Computed values

HSE06 run on SnBaLi2Se4 (space group I-42m, No. 121) finished: computed band gap = 2.6 eV [experimental value: band gap 2.18 eV (powder)]
HSE06 run on sodium niobate (phase Q) finished: computed band gap = 3.8 eV [experimental value: optical gap 3.52 eV (at an unstated temperature, from a diffuse-reflectance Tauc plot, on a powder)]
the Wannier-Mott model (on r²SCAN's masses and permittivity) run on AlZn2LiS4 (space group Pmn2_1, No. 31) finished: computed binding energy of the exciton that the optical gap counts = 0.12 eV
PBE run on Sc2NiSb2 (space group I-42d) finished: density = 5.91 g/cm³, energy above competing phases = 44 meV/atom, cohesive energy = 4.55 eV/atom, states at Fermi level = 0.22 per eV per atom
PBE run on Al3NiTi2 (space group P6_3/mmc, No. 194) finished: largest atomic moment = 0.56 μB, magnetisation = 0.20 T, size of the spin polarisation at Fermi level = 33 %, lead of parallel spins over the best other order = 5 meV per magnetic atom
r2SCAN run on PtNiHf2 (space group Amm2, No. 38) finished: volume = 17 Å³/atom
r²SCAN+rVV10 run on UCsS3 (space group Pm-3m, No. 221) finished: magnetic moment = 0.0 μB/atom
r2SCAN run on CrRb4Te3 (space group Cmcm, No. 63) finished: largest atomic moment = 3.59 μB, magnetisation = 0.00 T, lead of parallel spins over the best other order = 0.0 meV per magnetic atom
HSE06 run on stibnite antimony trisulfide (space group Pnma, No. 62) finished: computed least direct gap = 2.00 eV [experimental value: smallest direct gap 1.72 eV (single crystal, optical absorption)]
r²SCAN+rVV10 run on MnNiO3 (space group Cmcm, No. 63) finished: density = 5.93 g/cm³, cohesive energy = 4.96 eV/atom
HSE06 run on W2LuLiO8 (space group C2/c, No. 15) finished: formation energy = -2.5 eV/atom
r²SCAN+rVV10 run on CsK(ClO4)2 (space group R-3m) finished: formation energy = -0.8 eV/atom
r2SCAN run on Co2IBr3 (space group P2221) finished: volume = 32 Å³/atom
r²SCAN+U+rVV10 run on manganese(II) bromide (MnBr2) (space group P-31m, No. 162) finished: largest atomic moment = 4.54 μB, magnetisation = 0.25 T, lead of parallel spins over the best other order = -30 meV per magnetic atom [experimental value: MnBr2 (trigonal, P-3m1): ordered moment 5 μB (for Mn, 1.35 K)]
PBE run on PtNaRbP2 (space group Cmcm, No. 63) finished: computed least direct gap = 0.76 eV
r²SCAN+U+rVV10 run on PdMnCl6 (space group P-31m, No. 162) (remark: the magnetic order is undecided) finished: magnetic moment = 0.0 μB/atom
r2SCAN run on IrHf (space group P31m, No. 157) finished: formation energy = -0.9 eV/atom [experimental value: IrHf (phase not stated): formation enthalpy -196.1 kJ/mol (crystal structure not reported)]
r2SCAN run on BeB3O5F (space group Pc, No. 7) finished: volume = 9 Å³/atom
r2SCAN run on Li3Nd2LuSe2S4 (space group P-3m1) finished: density = 4.80 g/cm³, energy above competing phases = 31 meV/atom
r²SCAN+rVV10 run on LaScMoO6 (space group P21212) finished: volume = 13 Å³/atom
r²SCAN+rVV10 run on BiAuRb6Te (space group Imm2, No. 44) finished: computed band gap = 0.6 eV
PBE+D3 run on phosphorus tribromide (PBr3) (space group Pnma, No. 62) finished: magnetic moment = 0.0 μB/atom
r2SCAN run on BaAl2 (space group Imma) finished: density = 3.89 g/cm³, energy above competing phases = 9 meV/atom, cohesive energy = 3.36 eV/atom, states at Fermi level = 0.11 per eV per atom
r2SCAN run on AgFeO(SO4) (space group C2/c) finished: formation energy = -1.3 eV/atom
r2SCAN run on PbPt4Gd (space group F-43m, No. 216) finished: density = 16.85 g/cm³, energy above competing phases = 27 meV/atom, cohesive energy = 5.67 eV/atom, states at Fermi level = 0.64 per eV per atom
HSE06 run on TlNbK2Po4 (space group I-42m, No. 121) finished: computed band gap = 1.4 eV
r²SCAN+U run on MnLa2O4 (space group I4/mmm, No. 139) finished: volume = 14 Å³/atom
r2SCAN run on TiHgLu2O6 (space group R3, No. 146) finished: magnetic moment = 0.0 μB/atom
HSE06 run on Mo2O5 (space group P-1) finished: computed least direct gap = 1.77 eV
r²SCAN+rVV10 run on ErTlS2 (space group R-3m, No. 166) finished: volume = 25 Å³/atom [experimental value: volume 25.43 Å³/atom (diffraction)]
r²SCAN+rVV10 run on AgP3Se6 (space group R3) finished: formation energy = -0.1 eV/atom
r²SCAN+rVV10 run on NaCsS (space group P4/nmm, No. 129) finished: density = 3.53 g/cm³, energy above competing phases = -48 meV/atom, cohesive energy = 2.99 eV/atom